First-principles data

With r²SCAN, we obtain for the (010) surface plane of PbSnSi₃CGe₄ [Cm] (film thickness 7.8 Å) a work function of 4.35 eV.

Calculations on the (11-20) surface plane of NbHfCN [R3m] (film thickness 6.4 Å) with GGA-PBE yield a work function of 3.59 eV.

With r²SCAN, we obtain for ordered Hf₀.₅Zr₀.₅ [P-6m2] a calculated band gap of 0.00 eV.

With GGA-PBEsol, we obtain for a (001) film of Ca2CuO3 (about 12 Å thick, with Mg for the outermost Ca) a work function of 4.02 eV.

With GGA-PBE, we obtain for an isolated sheet of SbGaSe₂Te [R3m] (2-layer stack) a density of states at the Fermi level of 0.167 states/eV per atom.

Calculations on a slab model of the (110) surface of CdO (approximately 14 Å thick) with HSE06@PBE yield a calculated band gap of 1.02 eV.

With MACE-MPA-0+D3(BJ) (machine-learned potential), we obtain for In4Se3S [R3m] a shear modulus (Hill average) of 16.58 GPa, a Young's modulus (Hill average) of 41.89 GPa, an elastic constant C11 of 70.51 GPa, an elastic constant C12 of 26.39 GPa, an elastic constant C13 of 10.79 GPa and an elastic constant C33 of 42.55 GPa.

Calculations on a Cl_{O} center (4-fold site) in orthorhombic LuLaO₃ (Cl doping level: 4.17%) with GGA-PBEsol (remark: doubtful: the moment doesn't fit the electron count, so bands are partly filled on this k-mesh) yield a net spin moment of the cell of 0.535 μB and a largest spin moment on one atom of 0.057 μB.

With GGA-PBEsol, we obtain for CSi₃ [C2/m] a volume of 15.5 Å³/atom.

Calculations on ZrSrTe₆ [Amm2] with PBE+D3(BJ) yield an energy of formation of -0.71 eV/atom.

Calculations on an As_{Se} center (site 1 of 3) in ZrHfSSe₃ [P3m1] (on 1 of 12 sublattice sites) with PBE+D3(BJ) yield a lattice constant a of 3.689 Å, a lattice constant c of 11.84 Å, a mean distance from the doped site to its 3 nearest neighbours of 2.660 Å and a change in volume per atom of -1.540 %.

With GGA-PBE, we obtain for SnNiCuAg [Pmn2₁] a density of states within about 0.2 eV of the Fermi level of 0.441 states/eV per atom.

With GGA-PBEsol, we obtain for layered hexagonal AlN an energy of formation of -1.43 eV/atom. As measured, AlN (P63mc) has a formation enthalpy of -76.1 kcal/mol (298 K, dissociation pressure).

With r²SCAN, we obtain for a Pt_{Ir} center (site 1 of 5) in Co₅Ir₅Ru₂ [P3m1] (Pt doping level: 6.67%) a density of states within about 0.4 eV of the Fermi level of 0.953 states/eV per atom, a spin polarisation near the Fermi level of -7.62 %, a net spin moment of the cell of 32.03 μB and a largest spin moment on one atom of 2.098 μB.

With r²SCAN, we obtain for the (10-10) surface plane of Ta₂HfO₆ [P-3m1] (film thickness 9.4 Å) (remark: doubtful: it includes the strain energy of another functional's geometry) a surface energy of 0.86 J/m2.

With GGA-PBE, we obtain for a Pb_{Sn} center in SnCu₂Mg [P6₃/mmc] (on 1 of 6 sublattice sites) a density of states within about 0.4 eV of the Fermi level of 0.293 states/eV per atom.

With PET-OMat-S+D3(BJ) (machine-learned potential), we obtain for Ga₃Fe [P4₂/mnm] an energy of formation of -0.25 eV/atom. Experimentally, it has a formation enthalpy of -99.2 kJ/mol (powder, 298 K, direct synthesis calorimetry).

With PBE0@PBE, we obtain for the (100) surface plane of HInO₂ [Pmn2₁] (film thickness 9.8 Å) a calculated band gap of 4.29 eV. In experiments on HInO2 (Pmn21), the optical gap is 3.7 eV (at an unstated temperature, by diffuse reflectance, on a powder).

Calculations on an isolated sheet of 1T-CrTe₂ [P-3m1] (3-layer stack) with rev-vdW-DF2 yield a mean distance to the nearest neighbour of 2.684 Å, a height between the outermost atoms of 15.45 Å and a mean spacing of the layers of 6.130 Å.

Calculations on a neutral v_{Al} center (site 4 of 4) in ordered Ga₀.₁₂₅Al₀.₈₇₅As [C2/m] (32-atom simulation cell, with respect to the elemental phases) with GGA-PBEsol yield a defect formation energy of 1.80 eV.

Calculations on Ta substituting for Ti in TiNbB2 [Amm2] (1 in 7) with GGA-PBEsol (remark: doubtful: it relaxed to a cell whose proportions differ from the given one's by over 8%) yield a substitution energy of -0.08 eV.

With GGA-PBEsol, we obtain for the (001) surface plane of NbYO₄ [P2₁] (film thickness 10.6 Å) a surface energy of 1.81 J/m2.

Calculations on a neutral v_{N} center (next to 3 Hf and 3 Ti) in Ti₂ZrHfN₄ [R-3m] (32-atom simulation cell, with respect to the elemental phases) with PET-MAD-S 1.6 (machine-learned potential) yield a defect formation energy of 3.08 eV.

Calculations on an In_{Si} center in β-Si₃N₄ (on 1 of 12 sublattice sites) with DFT-LDA (remark: doubtful: the moment doesn't fit the electron count, so bands are partly filled on this k-mesh) yield a net spin moment of the cell of 0.638 μB and a largest spin moment on one atom of 0.065 μB.

With GLLB-SC, we obtain for ScHO₂ [Cmc2₁] (remark: doubtful) a hole mass (harmonic mean over directions) of 1.333 m_e.

Calculations on a slab model of the (0001) surface of Ag (approx. thickness 10 Å, Au instead of the outermost Ag) with RPBE+D3+SOC yield a work function of 4.91 eV.

With HSE06@PBE, we obtain for ZrO2 [P42/nmc] a calculated band gap of 6.11 eV. In experiments on it, the band gap is 5.8 eV (tetragonal).

With PBE+D3(BJ), we obtain for a neutral Se_{S} center (next to 3 Mo) in MoTaS₂Se₂ [P3m1] (24-atom simulation cell, with respect to the elemental phases) a defect formation energy of 0.40 eV.

Calculations on BaPb₃HF₇ [Amm2] with GGA-PBEsol yield an energy of formation of -2.32 eV/atom.

Calculations on a sheet of HfSeTe [P-3m1] (4 layers) with PBE+D3(BJ) yield a calculated band gap of 0.00 eV.

Calculations on GaAs [R-3m] with r²SCAN yield a lattice constant a of 4.009 Å and a lattice constant c of 19.90 Å.

With GGA-PBEsol, we obtain for the (001) surface plane of B1 HfN (film thickness 18.0 Å) a mean distance to the nearest neighbour of 2.212 Å, a distance between the film's outermost nuclei of 15.87 Å and a shortest distance between two atoms of 2.125 Å.